First-principles data

GeSi3 (P3m1), (11-20) surface, 3.9 Å film, hydrogen-capped by PBE => ionization potential 5.58 eV
K2HCl (R-3m), (11-20) surface, 4.3 Å film by r²SCAN => ionization potential 4.26 eV
Si$_{2}$CGe(11$\bar{2}$0) surface (P3m1), 6.8 Å film by PBEsol => ionization potential 4.62 eV
BiSbSeTe2 (R3m), sheet, 3 layers by PBE+D3(BJ) (remark: doubtful) => ionization potential 4.75 eV
chalcopyrite copper indium diselenide(110) surface (I$\bar{4}$2d), 4.2 Å film by PBE => ionization potential 5.30 eV [experiment: CuInSe2 (I-42d): ionisation energy = 5.65 eV (single crystal, (011) face, photoelectron spectroscopy)]
delafossite copper gallium oxide(11$\bar{2}$0) surface (R$\bar{3}$m), 8.9 Å film by r²SCAN => ionization potential 4.73 eV
ordered Mg$_{0.5}$Cd$_{0.5}$S(11$\bar{2}$0) surface (R$\bar{3}$m), 3.8 Å film by HSE06@PBE => ionization potential 6.28 eV
rock-salt lead telluride(001) surface, 9.7 Å film by WC => ionization potential 4.52 eV [experiment: PbTe (Fm-3m): ionisation energy = 5 eV (photoemission threshold)]